{"formula": "M-type yttrium orthotantalate", "xc": "DFT (PBE)", "static permittivity": 20.7}
{"formula": "GeSiO4 (100)", "sg": "Pmn21", "case": "8.3 Å slab", "xc": "DFT (PBE)", "remark": "doubtful: it includes the strain energy of another functional's geometry", "surface energy [J/m2]": 1.90}
{"formula": "zinc rhodate (ZnRh2O4)", "sg": "Fd-3m", "case": "neutral vacant oxygen site, 56-atom host supercell, chemical potentials taken from the elemental phases", "xc": "SevenNet-l3i5 (machine-learned potential)", "defect formation energy [eV]": 2.98}
{"formula": "Ge4Si", "sg": "C2/m", "case": "(100) surface, 5.8 Å film, hydrogen-capped", "xc": "HSE06@PBE", "calculated band gap [eV]": 2.34, "measured": "bulk Ge0.8Si0.2 (diamond, random alloy, Fd-3m): band gap 0.85 eV (300 K)"}
{"formula": "InGa2As3", "sg": "P3m1", "case": "neutral In-on-Ga antisite (site 2 of 2), 24-atom cell, from the pure elements", "xc": "DFT (PBE)", "remark": "doubtful", "defect formation energy [eV]": 0.21}
{"formula": "thortveitite-type cadmium pyrovanadate", "xc": "vdW-DF", "calculated smallest direct gap [eV]": 2.678}
{"formula": "magnesium monoxide (MgO)", "case": "(110) surface plane, 6.0 Å slab", "xc": "HSE06@PBE", "calculated smallest direct gap [eV]": 3.604, "measured": "bulk MgO (Fm-3m): band gap 7.8 eV (direct)"}
{"formula": "PtCu3 (010)", "sg": "C2/m", "case": "8.1 Å slab", "xc": "r²SCAN+rVV10", "work function [eV]": 4.66}